Within MACE-MPA-0+D3(BJ) (machine-learned potential), monoclinic In2TeSe (Cm) is found to have a volume of 32.7 Å3/atom. Within PBE, V2SiGe (Pmmm) is found to have a DOS within ~0.2 eV of EF of 0.704 states/eV per atom and an average Fermi velocity of 4.064 10⁵ m/s. Within PBEsol, wurtzite InN (P63mc) (-1.2% biaxial strain in the (11-20) plane) (remark: without LO-TO splitting) is found to have a highest Γ-point phonon frequency of 569 1/cm. Experimentally, InN (F-43m) has a highest zone-centre phonon of 457 cm⁻¹ (film, Raman scattering). Within rev-vdW-DF2, monoclinic PtSbS3 (C2/m) is found to have a DOS within ~0.2 eV of EF of 0.314 states/eV per atom. Within PBE, hexagonal Ag2Co3Lu (P6/mmm) (remark: doubtful: it includes the strain energy of another functional's geometry) is found to have a formation energy of 0.13 eV per atom. Within PBE, rock-salt SrSe (Fm-3m) is found to have a volume of 31.2 Å3/atom. When it is measured, the volume is 30.23 Å³/atom (diffraction). monoclinic Al6PAs5 (Cm) was studied in HSE06, where its calculated minimum direct energy gap equals 2.515 eV. Within CHGNet 0.3.0 (machine-learned potential), orthorhombic lead metastannate (Amm2) is found to have a lowest zone-centre optic mode frequency (negative when imaginary) of -41.62 1/cm. Within LDA, tetragonal cesium lead iodide dibromide (P4/mmm) is found to have a lowest zone-centre optic mode frequency (negative when imaginary) of -36.44 1/cm. orthorhombic In2SeS (Pmn21) was studied in SevenNet-0 (machine-learned potential) (remark: without LO-TO splitting), where its highest Γ-point phonon frequency equals 264 1/cm. Within SevenNet-l3i5 (machine-learned potential), ZrS (P4/nmm) (-2.25% biaxial strain in the (001) plane) is found to have a strain-induced change in total energy of 15.87 meV/atom and a direction-averaged in-plane stress σip (positive for tension) of -6.457 GPa. Within MACE-MPA-0 (machine-learned potential), cubic Zn3Mn (Pm-3m) (remark: not the ground state) is found to have a formation energy of -0.04 eV per atom. tetragonal W6Ta (I4/mmm) was studied in GFN1-xTB (tight binding), where its Hill-averaged shear modulus GH equals 147.5 GPa, its aggregate Young's modulus Y (VRH) equals 380.6 GPa, its elastic constant C11 equals 442.4 GPa, its elastic constant C12 equals 250.8 GPa, its elastic constant C13 equals 225.0 GPa and its elastic constant C33 equals 442.0 GPa. Within PBE, ZnCO3 (R-3c) (on the lattice of CdCO3) is found to have a lowest zone-centre optic mode frequency (negative when imaginary) of -91.02 1/cm, an average high-frequency dielectric constant of 3.546, a static refractive index n(0) averaged over directions of 1.883 and a ne − no of -0.289. When unstrained ZnCO3 (smithsonite, R-3c) is measured, the refractive index is 1.73 (at 589 nm, mean index) and the size of the birefringence is 0.228 (at 589 nm). Within r2SCAN, trigonal AlGaNP (P3m1) (ε_biax = -1% in the (0001) plane) is found to have a strain-induced change in total energy of 2.793 meV/atom and a direction-averaged in-plane stress σip (positive for tension) of -2.929 GPa. Within PBE, ScInO3 (R32) (remark: without LO-TO splitting) is found to have a highest Γ-point phonon frequency of 592 1/cm.